Within first-order quasi-harmonic phonons in HSE06 (with r2SCAN's k-mesh correction), tetragonal HfTe₄ in P4/mcc is found to have a V(300 K) from first-order QHA with HSE06 of 32.12 Å^3/atom and an absolute ratio of negative- to positive-Grüneisen mode contributions to thermal expansion at 300 K (HSE06) of 0.00 %.
orthorhombic MgAl₂GeN₄ in Pmn2₁ was studied in first-order quasi-harmonic phonons in HSE06 (with r2SCAN's k-mesh correction), where its V(300 K) from first-order QHA with HSE06 equals 11.11 Å^3/atom and its absolute ratio of negative- to positive-Grüneisen mode contributions to thermal expansion at 300 K (HSE06) equals 0.00 %.
Within first-order quasi-harmonic phonons in HSE06 (with r2SCAN's k-mesh correction), cubic Ca₆HfO₈ in Fm3̄m is found to have a V(300 K) from first-order QHA with HSE06 of 14.67 Å^3/atom and an absolute ratio of negative- to positive-Grüneisen mode contributions to thermal expansion at 300 K (HSE06) of 0.00 %.
Within hybrid HSE06, at 300 K with vibrations, harmunite (CaFe₂O₄) is found to have a V(300 K) from first-order QHA with HSE06 of 10.75 Å^3/atom.
wolframite-type ScNbO4 in P2/c was studied in first-order quasi-harmonic phonons in HSE06 (with r2SCAN's k-mesh correction), where its V(300 K) from first-order QHA with HSE06 equals 11.66 Å^3/atom and its absolute ratio of negative- to positive-Grüneisen mode contributions to thermal expansion at 300 K (HSE06) equals 5 %.
Within first-order quasi-harmonic phonons in HSE06 (with r2SCAN's k-mesh correction), orthorhombic SrIn₂O₄ in Pnma is found to have a V(300 K) from first-order QHA with HSE06 of 13.39 Å^3/atom, an absolute ratio of negative- to positive-Grüneisen mode contributions to thermal expansion at 300 K (HSE06) of 0.00 %, a linear thermal expansion coefficient along the a axis at 300 K (HSE06) of 12.7 10⁻⁶/K, a thermal expansion coefficient along the b axis at 300 K (HSE06) of 8.4 10⁻⁶/K, a HSE06 αc at 300 K of 7.8 10⁻⁶/K and a lowest principal CTE at 300 K (HSE06) of 7.8 10⁻⁶/K. Measurements on SrIn2O4 (Pnma) find a volume of 13.10 Å³/atom (diffraction).